Simulation summary

## HgS2Zn (P6_3mc), under 1.5 GPa
HSE06@PBE results
calculated smallest direct gap: 1.411 eV

## CaO6PbSnTi (F-43m), at the lattice parameters of PbCaHfSnO6
HSE06 results
calculated smallest direct gap: 4.250 eV

## Ge
HSE06 results
calculated smallest direct gap: 0.388 eV

## MoO6Sr2Zn (Fm-3m), [001] axis strained uniaxially by -2%
GLLB-SC results
calculated smallest direct gap: 3.860 eV

## As2Ga3P (P3m1)
PBE0 results
calculated smallest direct gap: 2.083 eV

## CdMgTe2 (P-4m2), [001] axis strained uniaxially by -0.8%
HSE06@PBE results
calculated smallest direct gap: 2.098 eV

## HfO8Sn3 (Cmmm), under 1.5 GPa
HSE06 results
calculated smallest direct gap: 2.553 eV

## AlGa3In2N6 (Cm), (001)-plane biaxial strain: +1.5%
HSE06@PBE results
calculated smallest direct gap: 2.099 eV

## Ga2S3Sb2Te3, two-dimensional (2D) nanosheet, at the lattice parameters of Sc2Sb2S3Te3
HSEsol results
calculated smallest direct gap: 0.796 eV

## Cl2CsRb (P-3m1), (0001)-plane biaxial strain: +3%
GW (G0W0@PBE) results
calculated smallest direct gap: 7.597 eV

## InAlN2 (Cm), +1.2% biaxial strain in the (100) plane
optB88-vdW results
calculated smallest direct gap: 1.175 eV
experimental value: Al0.5In0.5N (alloy, wurtzite, P63mc): optical gap = 2.56 eV (film, sputtered on sapphire, degenerate n-type 10^20-10^21 cm-3, Burstein-Moss shifted)

## PtSe2, two-dimensional (2D) nanosheet, uniaxially strained in-plane by +4%, normal to a shortest lattice vector, remaining dimensions unchanged
HSE06@PBE results
calculated smallest direct gap: 1.828 eV

## O3-NaO2Sc
PBE+U results
calculated smallest direct gap: 4.642 eV

## SSeSn, two-dimensional (2D) nanosheet, +1.5% in-plane uniaxial strain perpendicular to the shortest lattice vector
HSE06@PBE results
calculated smallest direct gap: 2.088 eV

## Ge5N8Si (Pm)
BLYP+D3 results
calculated smallest direct gap: 2.232 eV

## C3Ge5 (P-43m), [001] axis strained uniaxially by +1%
B3LYP results
calculated smallest direct gap: 0.548 eV

## O5Ta2 (Pmm2), [010] axis strained uniaxially by -2.4%
PBEsol results
calculated smallest direct gap: 2.691 eV
experimental value: unstrained O5Ta2 (Amm2): band gap = 4.0 eV (powder, diffuse reflectance)

## rutile-type ZrO2 (P42/mnm), -0.75% biaxial strain in the (001) plane
MS2 results
calculated smallest direct gap: 4.019 eV
experimental value: unstrained ZrO2 (monoclinic, P21/c): smallest direct gap = 5.3 eV (electron energy loss spectroscopy)

## alpha-Ga2O3 (R-3c), -1% biaxial strain in the (11-20) plane
HSE06@PBE results
calculated smallest direct gap: 4.249 eV
experimental value: unstrained Ga2O3 (corundum, R-3c): smallest direct gap = 5.32 eV

## MgO2Zn (P3m1)
r2SCAN results
calculated smallest direct gap: 2.412 eV
experimental value: MgO2Zn (alloy, P63mc): band gap = 4.5 eV (film)

## InN4Sc2Y (I4/mmm), [110] axis strained uniaxially by -1.5%
mBJ results
calculated smallest direct gap: 1.569 eV

## HfO6Si2 (C222)
GLLB-SC results
calculated smallest direct gap: 9.286 eV

## calcite-type CCdO3
HSEsol results
calculated smallest direct gap: 5.294 eV

## KTaO3 (Pm-3m), -2.4% biaxial strain in the (001) plane
HSE06 results
calculated smallest direct gap: 3.686 eV
experimental value: unstrained KTaO3 (Pm-3m): smallest direct gap = 4.15 eV (295 K, spectroscopic ellipsometry)

## CdO6Sn2Zn (R3)
PBEsol results
calculated smallest direct gap: 1.279 eV

## CdTe, under 3 GPa
r2SCAN results
calculated smallest direct gap: 1.373 eV
experimental value: CdTe (zinc blende, F-43m) at ambient pressure: band gap = 1.5 eV

## GeSiO4 (P-3m1), at 2 GPa
HSE06@PBE results
calculated smallest direct gap: 5.420 eV

## C2ISc3 (P-3m1)
GW (G0W0@LDA) results
calculated smallest direct gap: 1.184 eV

## HfO4Ti (Pmmn), at the lattice parameters of HfZrO4
PBE results
calculated smallest direct gap: 2.170 eV

## Au2BiScO4 (P-3m1), -1.5% biaxial strain in the (0001) plane
r2SCAN results
calculated smallest direct gap: 2.049 eV

## anatase HfO2, (001)-plane biaxial strain: +1%
GW (G0W0@PBEsol) results
calculated smallest direct gap: 6.613 eV
experimental value: unstrained HfO2 (phase not stated): smallest direct gap = 5.9 eV

## STeW (Cm), [100] axis strained uniaxially by -0.8%
LDA results
calculated smallest direct gap: 1.337 eV